r²SCAN run on Ca3Ga2P4 [Pnnm] finished: shear modulus = 39.0 GPa, Young's modulus = 95.3 GPa, Poisson ratio = 0.22, density = 3.21 g/cm³, hydrostatic bulk modulus = 53.5 GPa, universal anisotropy index = 0.75; vs experiment: Ca3Ga2P4 (monoclinic, C2/c): density 3.174 g/cm³ (single crystal, 200 K, X-ray density)
r²SCAN run on CaYIn [P3m1] finished: shear modulus = 30.6 GPa, Young's modulus = 74.4 GPa, Poisson ratio = 0.22, density = 4.57 g/cm³, hydrostatic bulk modulus = 43.3 GPa, universal anisotropy index = 0.18
r²SCAN run on Sr2Al6O11 [Pnnm] finished: shear modulus = 70.8 GPa, Young's modulus = 178 GPa, Poisson ratio = 0.26, density = 3.79 g/cm³, hydrostatic bulk modulus = 121 GPa, universal anisotropy index = 0.31
r²SCAN run on Zr12ZnAl3 [P4/mmm] finished: shear modulus = 55.5 GPa, Young's modulus = 141 GPa, Poisson ratio = 0.27, density = 6.18 g/cm³, hydrostatic bulk modulus = 101 GPa, universal anisotropy index = 0.53
r²SCAN run on Ti3SnO [Cmcm] finished: shear modulus = 48.2 GPa, Young's modulus = 130 GPa, Poisson ratio = 0.35, density = 6.24 g/cm³, hydrostatic bulk modulus = 144 GPa, universal anisotropy index = 1.3
r²SCAN run on PrRh3B2 [P6/mmm] finished: shear modulus = 88.6 GPa, Young's modulus = 233 GPa, Poisson ratio = 0.32, density = 9.64 g/cm³, hydrostatic bulk modulus = 211 GPa, universal anisotropy index = 1.7
r²SCAN run on beta-MoB [Cmcm] finished: shear modulus = 207 GPa, Young's modulus = 512 GPa, Poisson ratio = 0.24, density = 8.61 g/cm³, hydrostatic bulk modulus = 324 GPa, universal anisotropy index = 0.10; vs experiment: density 8.4 g/cm³ (β); MoB (I41/amd): bulk modulus 311 GPa (powder, angle-dispersive X-ray diffraction in a diamond anvil cell); MoB (α, I41/amd): Young's modulus 345 GPa (298 K)
r²SCAN run on Ru2Al [Cmcm] finished: shear modulus = 141 GPa, Young's modulus = 358 GPa, Poisson ratio = 0.27, density = 9.47 g/cm³, hydrostatic bulk modulus = 255 GPa, universal anisotropy index = 0.34
r²SCAN run on La4IrZn [F-43m] finished: shear modulus = 18.5 GPa, Young's modulus = 49.5 GPa, Poisson ratio = 0.34, density = 7.68 g/cm³, hydrostatic bulk modulus = 50.5 GPa, universal anisotropy index = 0.06
r2SCAN+rVV10 run on C3H8N10O4 [P-1] finished: shear modulus = 7.3 GPa, Young's modulus = 19.1 GPa, Poisson ratio = 0.31, density = 1.81 g/cm³, hydrostatic bulk modulus = 13.3 GPa, universal anisotropy index = 4.8
r²SCAN run on CrFeIr2 [Pmm2] finished: shear modulus = 114 GPa, Young's modulus = 293 GPa, Poisson ratio = 0.28, density = 15.3 g/cm³, hydrostatic bulk modulus = 222 GPa, universal anisotropy index = 0.73
r²SCAN run on Sr2MgGa3Ge4 [P-4m2] finished: shear modulus = 21.9 GPa, Young's modulus = 58.1 GPa, Poisson ratio = 0.33, density = 5.22 g/cm³, hydrostatic bulk modulus = 55.8 GPa, universal anisotropy index = 1.6
r2SCAN+rVV10 run on C16H16CdN6O8 [P-1] finished: shear modulus = 10.4 GPa, Young's modulus = 27.7 GPa, Poisson ratio = 0.33, density = 2.07 g/cm³, hydrostatic bulk modulus = 20.6 GPa, universal anisotropy index = 5.9
r²SCAN run on Au4SnSb3 [Pm-3m] finished: shear modulus = 24.0 GPa, Young's modulus = 66.1 GPa, Poisson ratio = 0.38, density = 11.4 g/cm³, hydrostatic bulk modulus = 89.9 GPa, universal anisotropy index = 7.8
r²SCAN run on Sc3Cu2Si4 [C2/m] finished: shear modulus = 70.1 GPa, Young's modulus = 175 GPa, Poisson ratio = 0.25, density = 4.35 g/cm³, hydrostatic bulk modulus = 113 GPa, universal anisotropy index = 0.78
r²SCAN run on Ta4GaSi [I422] finished: shear modulus = 132 GPa, Young's modulus = 329 GPa, Poisson ratio = 0.25, density = 13.9 g/cm³, hydrostatic bulk modulus = 217 GPa, universal anisotropy index = 0.24
r²SCAN run on BaTeO4 [P21/c] finished: shear modulus = 28.6 GPa, Young's modulus = 73.3 GPa, Poisson ratio = 0.28, density = 5.37 g/cm³, hydrostatic bulk modulus = 48.3 GPa, universal anisotropy index = 1.2
r²SCAN run on Ca2Co2SiC [Immm] finished: shear modulus = 46.0 GPa, Young's modulus = 120 GPa, Poisson ratio = 0.30, density = 3.91 g/cm³, hydrostatic bulk modulus = 91.6 GPa, universal anisotropy index = 3.0
r²SCAN run on Ba2Pd6SiP [R-3m] finished: shear modulus = 28.2 GPa, Young's modulus = 77.5 GPa, Poisson ratio = 0.37, density = 7.85 g/cm³, hydrostatic bulk modulus = 101 GPa, universal anisotropy index = 0.50
r²SCAN run on CoNi15 [P4/mmm] finished: shear modulus = 109 GPa, Young's modulus = 280 GPa, Poisson ratio = 0.28, density = 9.24 g/cm³, hydrostatic bulk modulus = 217 GPa, universal anisotropy index = 0.76
r²SCAN run on Ti2TaAlC2 [P63/mmc] finished: shear modulus = 134 GPa, Young's modulus = 322 GPa, Poisson ratio = 0.20, density = 7.01 g/cm³, hydrostatic bulk modulus = 181 GPa, universal anisotropy index = 0.05
r2SCAN+rVV10 run on C26H38CuN4O8 [P1] finished: shear modulus = 5.1 GPa, Young's modulus = 13.7 GPa, Poisson ratio = 0.34, density = 1.46 g/cm³, hydrostatic bulk modulus = 13.2 GPa, universal anisotropy index = 1.9
r2SCAN+rVV10 run on Pr3AlN [Pm-3m] finished: shear modulus = 56.0 GPa, Young's modulus = 136 GPa, Poisson ratio = 0.22, density = 6.06 g/cm³, hydrostatic bulk modulus = 80.5 GPa, universal anisotropy index = 0.11
r²SCAN run on Sr2Ni3PdAs4 [P-4m2] finished: shear modulus = 43.4 GPa, Young's modulus = 114 GPa, Poisson ratio = 0.31, density = 7.06 g/cm³, hydrostatic bulk modulus = 99.4 GPa, universal anisotropy index = 0.16